With rSCAN, we obtain for TaW2HfSe8 (space group P-6m2) a calculated VBM–CBM gap of 0.00 eV.
Calculations on monoclinic ordered Ga₀.₅Al₀.₅As (space group Cm) (-0.8% biaxial strain in the (100) plane) with HSE06@PBE yield a calculated VBM–CBM gap of 1.72 eV.
Experiment gives unstrained CsCl (CsCl type, Pm-3m) a band gap of 8.3 eV (mostly low-temperature values). With PBE0, we obtain for B2 cesium chloride (+1.5% biaxial strain in the (001) plane) a calculated VBM–CBM gap of 6.92 eV.
Calculations on tetragonal BeTeO₄ (space group I4̄) with GW (G0W0 from PBE) yield a calculated VBM–CBM gap of 5.63 eV.
With DFT (LDA), we obtain for trigonal SnGeTi₂O₈ (space group P3) (at 1.5 GPa) a calculated VBM–CBM gap of 3.49 eV.
Calculations on orthorhombic HfWTi₂O₈ (space group Pmmm) (+2.4% biaxial strain in the (001) plane, other dimensions held) with DFT-PBEsol yield a calculated VBM–CBM gap of 0.00 eV.
Calculations on orthorhombic TiRuIr₂O₈ (space group Cmm2) (+1.6% uniaxial strain along [010]) with PW91 yield a calculated VBM–CBM gap of 0.00 eV.
With DFT-PBEsol, we obtain for trigonal Al₃Ga₃N₄As₂ (space group P3m1) (+2.4% biaxial strain in the (0001) plane, other dimensions held) a calculated VBM–CBM gap of 0.00 eV.
With optB88-vdW, we obtain for monoclinic NbBiO₅ (space group Cc) a calculated VBM–CBM gap of 0.68 eV.
Calculations on monoclinic KSbSe₂ (space group P2/c) (-4.5% biaxial strain in the (100) plane) with DFT-PBE yield a calculated VBM–CBM gap of 0.96 eV.
With DFT (LDA), we obtain for TaRuN2 (space group P-6) (at 3 GPa) a calculated VBM–CBM gap of 0.00 eV.
Calculations on trigonal Sc₂Ge₂Se₂S₃ (space group P3m1) with rVV10 yield a calculated VBM–CBM gap of 0.98 eV.
With DFT-r2SCAN, we obtain for monoclinic Sn₂Ge₃SiN₈ (space group Cm) (+1.5% biaxial strain in the (001) plane, other dimensions held) a calculated VBM–CBM gap of 1.37 eV.
Calculations on orthorhombic HfGe₂SiO₈ (space group Pmmm) (+1.5% uniaxial strain along [001]) with HSE06@PBE yield a calculated VBM–CBM gap of 3.44 eV.
As measured, SiSe2 (phase not stated) has a band gap of 2.4 eV. Calculations on SiSe2 (space group P21/c) with PBE+D3(BJ) yield a calculated VBM–CBM gap of 1.99 eV.
When unstrained CuAl0.5Ga0.5O2 (alloy, R-3m) is measured, the band gap is 2.84 eV (optical absorption). With B3LYP, we obtain for Cu2GaAlO4 (space group P-3m1) (+1.2% biaxial strain in the (10-10) plane) a calculated VBM–CBM gap of 3.17 eV.
With HSE06@PBE, we obtain for triclinic Cs₂BiSbO₄ (space group P1) a calculated VBM–CBM gap of 3.23 eV.
In experiments on YC2 (I4/mmm), the band gap is 0 eV (a metal, no gap). Calculations on YC2 (space group P6/mmm) with DFT-PBEsol yield a calculated VBM–CBM gap of 0.00 eV.
With DFT-PBE, we obtain for B2NP (space group P3m1) a calculated VBM–CBM gap of 0.61 eV.
Calculations on monoclinic ordered Si₀.₅Ge₀.₁₂₅Sn₀.₃₇₅ (space group Cm) (+2.4% biaxial strain in the (001) plane) with WC yield a calculated VBM–CBM gap of 0.00 eV.
Experiment gives unstrained PtS (tetragonal, B17, P42/mmc) an optical gap of 0.8 eV (polycrystal). Calculations on tetragonal platinum(II) sulfide (+2% biaxial strain in the (001) plane, other dimensions held) with optB88-vdW (remark: doubtful: the gap is so narrow that the bands may be crossed or inverted) yield a calculated VBM–CBM gap of 0.07 eV.
Calculations on HfZrTaNb2N5 (space group Imm2) with DFT-PBE yield a calculated VBM–CBM gap of 0.00 eV.
Experimentally, CdTe (F-43m) has a band gap of 1.5 eV (zinc blende). With PBE+D3(BJ), we obtain for zinc-blende CdTe (space group F-43m) a calculated VBM–CBM gap of 0.66 eV.
With PBE+D3(BJ), we obtain for W3MoSe6Te2 (space group P3m1) (-0.75% biaxial strain in the (0001) plane) a calculated VBM–CBM gap of 0.61 eV.
Calculations on cubic In₃BP₄ (space group P4̄3m) (at 0.5 GPa) with GLLB-SC yield a calculated VBM–CBM gap of 1.02 eV.
With DFT-PBE, we obtain for orthorhombic Na₄Au₂SbAs (space group Amm2) a calculated VBM–CBM gap of 0.35 eV.
Calculations on orthorhombic MoTl₂B₂ (space group Imm2) with DFT-PBE yield a calculated VBM–CBM gap of 0.00 eV.
With DFT-r2SCAN, we obtain for SnReO5 (space group I4mm) (at 1.5 GPa) a calculated VBM–CBM gap of 0.00 eV.
Calculations on monoclinic Hf₂ZrTiS₈ (space group P2/m) (+4.5% uniaxial strain along [010]) with GW (G0W0 from PBE) yield a calculated VBM–CBM gap of 1.19 eV.
With DFT (LDA), we obtain for monoclinic ordered Mg₀.₃₇₅Zn₀.₆₂₅O (space group Pm) a calculated VBM–CBM gap of 1.57 eV.
Calculations on NiZnGa4 (space group C2/m) (-0.75% biaxial strain in the (001) plane) with DFT-PBEsol yield a calculated VBM–CBM gap of 0.00 eV.
Calculations on trigonal Al₃P₂As (space group P3m1) with GW (G0W0 from LDA) yield a calculated VBM–CBM gap of 1.79 eV.